Computed values

crystal  space group  system  theory  remark  result  experiment
InAlP2  #156  +3% uniaxial strain along [1-100], other dimensions held  DFT (PBEsol)  -  calculated band gap 0.94 eV  Al0.5In0.5P (alloy, F-43m): smallest direct gap 2.61 eV (film, 6e+17 carriers per cm³, p-type cladding layer in laser structure, photoreflectance)
Sc3InN4  #11  -  WC  -  calculated band gap 0.80 eV  -
GaAlO3  #8  -  DFT (PBE)  -  shortest distance from O to its first shell of neighbours 1.791 Å; longest distance from O to its first shell of neighbours 2.112 Å  -
Pd4FePt3  I4/mmm  on the lattice of Ni4FePt3  DFT (PBEsol)  -  net magnetic moment 0.54 μB per atom  -
BiRuTi2O6  #146  -  DFT (PBEsol)  -  volume 11.3 Å³ per atom  -
PtSi  #216  -  PET-OMAD-S (machine-learned potential)  -  shear modulus (Hill average) 7.16 GPa; Young's modulus (Hill average) 21.11 GPa; energy relative to the Pnma structure 414.2 meV/atom  -
GaAlP2  #8  +2.4% uniaxial strain along [010], other dimensions held  PBEsol+D3  doubtful  mean electron effective mass 0.33 electron masses  -
GeCSi6  #8  -2.4% biaxial strain in the (100) plane  DFT (PBEsol)  -  density of states within about 0.2 eV of the Fermi level 0.130 states/eV per atom; energy relative to the unstrained cell 14.05 meV/atom; mean in-plane stress, positive in tension -5.177 GPa  -
TaNbC2  #166  -  DFT (PBEsol)  -  density of states within about 0.4 eV of the Fermi level 0.330 states/eV per atom  -
SiGe  #194  -  revPBE  -  volume 18.7 Å³ per atom  -
Cd4MnS5  #160  -1% biaxial strain in the (0001) plane  PET-OMat-S (machine-learned potential)  -  volume 25.0 Å³ per atom  -
monoclinic Y2O3  C2/m  -  PW91  doubtful: it includes the strain energy of another functional's geometry  energy relative to the P-3m1 structure -22.16 meV/atom  -
fcc Pt  -  -  DFT (PBE)  -  volume 15.6 Å³ per atom  volume 15.08 Å³/atom (diffraction)
GeSi2  #12  -  GW (G0W0 from PBE)  -  calculated smallest direct gap 1.557 eV  -
Rb2HgF4  #139  -  DFT (PBEsol)  -  volume 20.6 Å³ per atom  -
Ge2N2O  Cmc21  -  DFT-LDA  doubtful: it includes the strain energy of another functional's geometry  formation energy -0.88 eV per atom  -
MgMnOS  #8  -  CHGNet 0.3.0 (machine-learned potential)  -  bulk modulus 88 GPa  -
GePb5  #156  -  DFT (PBEsol)  -  density of states within about 0.2 eV of the Fermi level 0.265 states/eV per atom  -
Zn2GeSiN4  Pc  +1.5% biaxial strain in the (001) plane  SevenNet-0 (machine-learned potential)  -  energy relative to the unstrained cell 4.945 meV/atom; mean in-plane stress, positive in tension 4.703 GPa  -
BiAsPI  #156  -  PBE+D3  -  density of states within about 0.4 eV of the Fermi level 0.393 states/eV per atom  -
Cs3Rb  #225  +2% biaxial strain in the (111) plane, other dimensions held  DFT (r2SCAN)  -  density of states within about 0.2 eV of the Fermi level 0.994 states/eV per atom; mean Fermi velocity 4.789 10⁵ m/s  -
ReMnAl2Ge2  #115  -  PET-OMat-S (machine-learned potential)  -  volume 16.0 Å³ per atom  -
wurtzite CdTe  P63mc  -1% biaxial strain in the (11-20) plane  revPBE+SOC  -  calculated smallest direct gap 0.619 eV  CdTe (P63mc): band gap 1.47 eV (film, UV-Vis absorption)
V3S2  R32  -  DFT (PBE)  -  formation energy -0.48 eV per atom  -